{"formula": "Ba2TlInBr5Cl", "sg": "P1", "xc": "GW (G0W0 from PBEsol)", "computed band gap [eV]": 5.2}
{"formula": "Sr2Sc", "sg": "R-3m", "xc": "DFT-HSE06", "density of states within about 0.2 eV of the Fermi energy [states/eV per atom]": 1.581, "average electron speed at the Fermi level [10⁵ m/s]": 1.873, "Hill-averaged shear modulus GH [GPa]": 6.19, "E_Hill [GPa]": 16.57, "elastic constant C11 [GPa]": 24.99, "elastic constant C12 [GPa]": 14.39}
{"formula": "Ca4Mg4SeSTe6", "sg": "Pm", "xc": "PET-MAD-S 1.6 (machine-learned potential)", "Hill-averaged shear modulus GH [GPa]": 8.53, "E_Hill [GPa]": 23.55, "maximum phonon frequency at Γ (simulation cell) [1/cm]": 320.9, "Poisson's ratio (Voigt–Reuss–Hill average)": 0.380, "longitudinal wave speed cL in a polycrystal [km/s]": 3.574, "transverse acoustic velocity vT in polycrystalline form [km/s]": 1.570}
{"formula": "KGeBi", "sg": "#160", "xc": "PET-OMat-S (machine-learned potential)", "cell volume per atom [A^3/atom]": 36}
{"formula": "K5CuSbAs", "sg": "R3m", "xc": "DFT-HSE06", "cell volume per atom [A^3/atom]": 34}
{"formula": "NiZn2Si", "sg": "#139", "xc": "LDA (VWN)", "density of states within about 0.2 eV of the Fermi energy [states/eV per atom]": 0.384, "average electron speed at the Fermi level [10⁵ m/s]": 7.175}
{"formula": "AuBe", "sg": "P213", "xc": "DFT (LDA)", "computed band gap [eV]": 0.0, "observed": "band gap = 0 eV (a metal, no gap)"}
{"formula": "LaInC", "sg": "#129", "xc": "DFT-PBEsol", "cell volume per atom [A^3/atom]": 23}
{"formula": "Be2SnZn2Te5", "sg": "Imm2", "xc": "DFT-HSE06", "computed minimum direct energy gap [eV]": 1.523}
{"formula": "Zr5Ga", "sg": "#123", "xc": "DFT-HSE06", "cell volume per atom [A^3/atom]": 22}
{"formula": "Ga2TeS", "sg": "#186", "xc": "DFT (LDA)", "cell volume per atom [A^3/atom]": 25}
{"formula": "MgTi2Ta", "sg": "#65", "xc": "PET-MAD-S 1.6 (machine-learned potential)", "remark": "doubtful: it relaxed to a cell whose proportions differ from the given one's by over 8%", "softest optical mode frequency at q = 0 (negative if unstable) [1/cm]": 72.24}
{"formula": "LiSnAs", "sg": "#166", "case": "-3% biaxial strain in the (10-10) plane", "xc": "DFT-PBEsol", "remark": "without LO-TO splitting", "ω_max(Γ) [1/cm]": 360}
{"formula": "Zr4N", "sg": "#221", "xc": "LDA (VWN)", "computed band gap [eV]": 0.0}
{"formula": "Au2In", "sg": "#63", "xc": "DFT-r2SCAN", "remark": "doubtful: it relaxed to a cell whose proportions differ from the given one's by over 8%; without LO-TO splitting", "ω_max(Γ) [1/cm]": 147}
{"formula": "MoSiSb", "sg": "I4mm", "xc": "DFT-r2SCAN", "density of states within about 0.2 eV of the Fermi energy [states/eV per atom]": 0.464, "average electron speed at the Fermi level [10⁵ m/s]": 6.594, "Drude plasma energy ħω_p averaged over directions [eV]": 6.023, "intraband plasma energy for polarisation parallel to the basal plane [eV]": 5.621, "free-carrier plasma energy in the c direction [eV]": 6.756, "product of resistivity and electron mean free path, averaged over directions [10⁻¹⁶ Ω m²]": 10.20}
{"formula": "PdCuO2", "sg": "#166", "xc": "DFT-r2SCAN", "theoretical density [g/cm³]": 7.586, "average nearest-neighbor distance [Å]": 1.959, "cell parameter a [Å]": 2.926, "c-axis length [Å]": 17.88, "mean bond length between the Cu site and its 6 nearest neighbours [Å]": 1.977}
{"formula": "PbGe5", "sg": "P63mc", "xc": "DFT-HSE06", "density of states within about 0.4 eV of the Fermi energy [states/eV per atom]": 0.115}
{"formula": "Cd5MgSTe5", "sg": "#156", "xc": "DFT-PBEsol", "elastic constant C13 [GPa]": 29.45, "elastic constant C33 [GPa]": 70.46, "elastic constant C44 [GPa]": 11.09, "Poisson's ratio (Voigt–Reuss–Hill average)": 0.358, "longitudinal wave speed cL in a polycrystal [km/s]": 3.332, "transverse acoustic velocity vT in polycrystalline form [km/s]": 1.569}
{"formula": "BeH2", "sg": "#122", "case": "-1.2% uniaxial strain along [100]", "xc": "RS-DDH", "computed band gap [eV]": 6.9}
{"formula": "BeTe", "sg": "#136", "case": "+2% uniaxial strain along [110]", "xc": "DFT-r2SCAN", "cell parameter a [Å]": 6.919, "c-axis length [Å]": 4.004, "theoretical density [g/cm³]": 4.736, "average nearest-neighbor distance [Å]": 2.432, "shortest center-to-vertex distance in the Be coordination polyhedron [Å]": 2.427, "distance from beryllium to the furthest atom in its first coordination sphere [Å]": 2.489, "observed": "unstrained BeTe (zincblende, F-43m): density = 5.09 g/cm³ (calculated (X-ray) density)"}
{"formula": "SnGeSe4", "sg": "#12", "case": "+1.5% biaxial strain in the (100) plane", "xc": "BEEF-vdW", "softest optical mode frequency at q = 0 (negative if unstable) [1/cm]": 62.39}
{"formula": "FeB2", "sg": "#62", "case": "at 10 GPa", "xc": "DFT-HSE06", "computed band gap [eV]": 1.2}
{"formula": "MoCu", "sg": "#59", "xc": "DFT (LDA)", "density of states within about 0.2 eV of the Fermi energy [states/eV per atom]": 0.638, "average electron speed at the Fermi level [10⁵ m/s]": 4.060}